Computed values

GaInCu2Se4 [I-42m] / optB88-vdW / volume 24.4 Å³ per atom
CdYCsBr6 [P312] / optB86b-vdW (remark: doubtful: it relaxed to a cell whose proportions differ from the given one's by over 8%) / volume 38.7 Å³ per atom
TiTaNbIr [F-43m] / optB88-vdW / volume 16.3 Å³ per atom
LaAgAu3In [R3m] / MACE-MPA-0 (machine-learned potential) / volume 21.6 Å³ per atom
PtSnO4 [I41md] / LDA / volume 11.0 Å³ per atom
Pd2SrSiSb [I4mm] / MS1 / volume 20.8 Å³ per atom
CdZn3Cu2Ru2 [Fmmm] / AM05 / volume 13.4 Å³ per atom
Ta3C2P [P63/mmc] / PBEsol / volume 12.4 Å³ per atom
TeO3 [Pnnm] / r2SCAN+D3(BJ) (remark: doubtful) / volume 11.7 Å³ per atom; vs measured: TeO3 (R-3c): volume 11.27 Å³/atom (diffraction)
NbHfF6 [Fm-3m] / r2SCAN / volume 17.9 Å³ per atom
SrCu3O4 [Cmmm], -0.5% uniaxial strain along [010] / MACE-MPA-0 (machine-learned potential) / volume 13.8 Å³ per atom
ScYGe2O7 [C2], biaxial ε_∥ = -0.8%, (001) plane / HSE06 / volume 13.0 Å³ per atom